Computed values

With LDA+U, we obtain for the bismuth vanadium chloride BiVCl6 (space group R-3) a maximum spin magnetic moment on a single atom of 1.865 μ_B.

With AM05, we obtain for Fe2P2O7 (space group P21/c) a maximum spin magnetic moment on a single atom of 3.624 μ_B.

Calculations on cubic CsMnCl3 (+3% (001) biaxial strain, out-of-plane dimension fixed) with HLE17 yield a maximum spin magnetic moment on a single atom of 4.604 μ_B.

With HISS, we obtain for the lithium manganese oxide Li14Mn2O9 (space group P-3) (biaxial ε∥ = +1%, (0001) plane) a maximum spin magnetic moment on a single atom of 4.127 μ_B, an E_strain of 0.859 meV atom⁻¹ and a mean biaxial stress (tension positive) of 1.474 GPa.

Calculations on the silver chromium gallium oxide Ag2CrGaO4 (space group C2/m) with HSE yield a maximum spin magnetic moment on a single atom of 2.855 μ_B.

With HSE06+D3(BJ), we obtain for the nickel gallium sulfide NiGa2S4 (space group C2/m) a maximum spin magnetic moment on a single atom of 1.483 μ_B.

Calculations on the sodium holmium oxide NaHoO2 (space group R-3m) with HSE yield a maximum spin magnetic moment on a single atom of 3.946 μ_B.

With AM05+U, we obtain for GdBi2O4Cl (space group P4/mmm) (-1% biaxial strain in the (001) plane) a maximum spin magnetic moment on a single atom of 6.858 μ_B.

When unstrained KMnCl3 (orthorhombic, Pnma) is measured, the ordered moment is 3.78 μB (for Mn, 1.4 K). Calculations on the potassium manganese chloride KMnCl3 (space group Pm-3m) (biaxial ε∥ = -2%, (111) plane) with SCAN+rVV10 yield a maximum spin magnetic moment on a single atom of 4.455 μ_B.

In the lab, CuFeO2 (C2/m) shows an ordered moment of 4.17 μB (for Fe, 4 K, neutron powder diffraction). With HSEsol, we obtain for the copper iron oxide CuFeO2 (space group C2/m) a maximum spin magnetic moment on a single atom of 4.175 μ_B.

With HSE, we obtain for ReTe2Cl12 (space group P-1) (uniaxial [001] strain of +2.4%, laterally clamped) a maximum spin magnetic moment on a single atom of 2.554 μ_B.

With PBE+U, we obtain for Ca2NiAsO6 (space group I4/m) a maximum spin magnetic moment on a single atom of 1.730 μ_B.

Calculations on double perovskite La2NiPtO6 (ferromagnetic order) with BEEF-vdW yield a maximum spin magnetic moment on a single atom of 1.460 μ_B.

With HSE, we obtain for the calcium nickel titanium oxide Ca3NiTiO6 (space group R-3c) a maximum spin magnetic moment on a single atom of 1.691 μ_B.

Calculations on CuS2O7 (space group P-1) (at 9 GPa) with B3PW91 yield a maximum spin magnetic moment on a single atom of 0.794 μ_B.

Calculations on the iron cobalt carbide FeCoC (space group P2/m) (↑↓↑↓ spin order) with DFT-LDA yield a maximum spin magnetic moment on a single atom of 0.658 μ_B and an energy relative to the FM-initialized state of 40.98 meV per Fe atom.

With HSE, we obtain for the manganese gallium sulfide Mn2Ga2S5 (space group P63/mmc) (remark: not the ground state) a maximum spin magnetic moment on a single atom of 4.501 μ_B.

Calculations on LaMn2SiN (space group Cmcm) with MS1 yield a maximum spin magnetic moment on a single atom of 3.285 μ_B.

With GGA-PBEsol, we obtain for the barium chromium oxide BaCr2O5 (space group Pmmn) (under uniaxial strain of +4.5% in the [001] direction) (remark: doubtful: the result may have an error that comes from the set-up or the analysis) a maximum spin magnetic moment on a single atom of 1.479 μ_B.

With optB88-vdW, we obtain for the rubidium chromium tin selenide RbCrSnSe4 (space group P1) (67% unlike-species pairs, P1 ordering) a maximum spin magnetic moment on a single atom of 3.130 μ_B.

In the lab, unstrained NiO (rhombohedral, R-3m) shows an ordered moment of 2 μB (for Ni, neutron diffraction). Calculations on the nickel oxide NiO (space group R-3m) (under uniaxial strain of +1.5% in the [1-100] direction) with RS-DDH yield a maximum spin magnetic moment on a single atom of 1.583 μ_B.

Calculations on K2FeSe2 (space group Ibam) with DFT-LDA yield a maximum spin magnetic moment on a single atom of 3.167 μ_B.

With PBEsol+SOC, we obtain for ordered BaCuCrTe0.5S2.5 (space group Pm) a maximum spin magnetic moment on a single atom of 2.981 μ_B and a maximum magnitude of the site-projected orbital moment of 0.019 μ_B.

Calculations on CuS2C2O6F6 (space group P-1) (under uniaxial strain of -0.5% in the [010] direction) with LDA+U yield a maximum spin magnetic moment on a single atom of 0.713 μ_B.

With r²SCAN, we obtain for ordered AmOBr0.5Cl0.5 (space group P4mm) (+3% (100) biaxial strain, out-of-plane dimension fixed) a maximum spin magnetic moment on a single atom of 6.029 μ_B.

Calculations on CmS2 (space group P21/m) with MS1 yield a maximum spin magnetic moment on a single atom of 6.750 μ_B.

With DFT-LDA, we obtain for the hafnium tin vanadium sulfide Hf2SnV2S10 (space group P-3m1) a maximum spin magnetic moment on a single atom of 1.067 μ_B.

As measured, unstrained MnGa2Se4 (I-4) has an ordered moment of 4.8 μB (for Mn, neutron powder diffraction at 4.2 and 3 K). Calculations on defect chalcopyrite MnGa2Se4 (under uniaxial strain of +1% in the [001] direction) with GGA-PBEsol yield a maximum spin magnetic moment on a single atom of 4.060 μ_B, a median energy of optical excitations of 4.371 eV, an E_strain of 0.228 meV atom⁻¹ and a uniaxial stress (+ tensile, − compressive) of 0.342 GPa.

Calculations on the potassium erbium oxide KErO2 (space group R-3m) (under uniaxial strain of +1.6% in the [0001] direction) with GGA-PBEsol (remark: doubtful: the cells may be in different spin or electronic states, so their differences needn't come from the stated change) yield a maximum spin magnetic moment on a single atom of 2.812 μ_B, an E_strain of 14.28 meV atom⁻¹ and a uniaxial stress (+ tensile, − compressive) of 2.202 GPa.

With rev-vdW-DF2, we obtain for O (space group R-3m) (at 1.5 GPa) a maximum spin magnetic moment on a single atom of 0.813 μ_B and a median energy of optical excitations of 13.67 eV.

Calculations on the indium ruthenium oxide InRuO3 (space group Pnma) with HSE yield a maximum spin magnetic moment on a single atom of 0.843 μ_B.

With r²SCAN, we obtain for the magnesium cobalt tin oxide MgCoSn2O6 (space group R3) a maximum spin magnetic moment on a single atom of 2.634 μ_B.